Formula & Space group & Case & Method & Remark & Result & expt. \\
\hline
monoclinic SiC$_{3}$H$_{9}$Cl & P2$_{1}$/m & - & r2SCAN+D4 & - & average volume per atom 11.0 Å³/atom & volume = 11.72 Å³/atom (157 K, diffraction) \\
LiHfBiO & P4/nmm & - & HSE06 & - & net spin moment 0.00 μB per atom & - \\
triclinic KFeI$_{4}$ & P-1 & - & r2SCAN+rVV10 & - & formation energy from the elements -0.78 eV/atom & - \\
inverse spinel NiMn$_{2}$O$_{4}$ & Imma & - & r2SCAN+rVV10 & - & density 5.35 g/cm³; decomposition energy (negative if stable) 12 meV atom⁻¹; cohesive energy (E$_{coh}$) 5.19 eV/atom & - \\
tetragonal CaAgCu$_{4}$O$_{8}$ & I-4 & - & r2SCAN & the magnetic order is undecided & net spin moment 0.07 μB per atom & - \\
tetragonal Cs$_{3}$MgH$_{5}$ & I4/mcm & - & HSE06 & - & theoretical bandgap 3.54 eV & - \\
tetragonal RaMgAcTaO$_{6}$ & P4$_{2}$/mmc & - & r2SCAN & - & density 9.19 g/cm³; decomposition energy (negative if stable) 16 meV atom⁻¹; cohesive energy (E$_{coh}$) 6.51 eV/atom & - \\
HfTa3Os8Al4 & Pm-3m & no spin & r2SCAN & - & average volume per atom 15.0 Å³/atom & - \\
tetragonal NaIr$_{4}$CdSi$_{4}$ & P4/mmm & - & r2SCAN & - & average volume per atom 16.2 Å³/atom & - \\
monoclinic Fe$_{5}$O$_{6}$ & C2/m & - & r2SCAN+U & - & density 5.29 g/cm³ & - \\
tetragonal K$_{2}$IF$_{2}$ & I4/mmm & - & r2SCAN+rVV10 & - & net spin moment 0.00 μB per atom & - \\
orthorhombic GdYSe$_{2}$S & Cmcm & - & r2SCAN+rVV10 & - & formation energy from the elements -2.27 eV/atom & - \\
cubic Rb$_{2}$LiYF$_{6}$ & Fm-3m & - & PBE & - & net spin moment 0.00 μB per atom & - \\
tetragonal TiWO$_{4}$ & I4$_{1}$md & - & r2SCAN & - & net spin moment 0.00 μB per atom & - \\
TiTaVB6 & P6mm & - & PBE & - & formation energy from the elements -0.83 eV/atom & - \\
hexagonal Tb$_{2}$TiB$_{6}$ & P6/mmm & - & PBE & - & bulk elastic modulus 187 GPa & - \\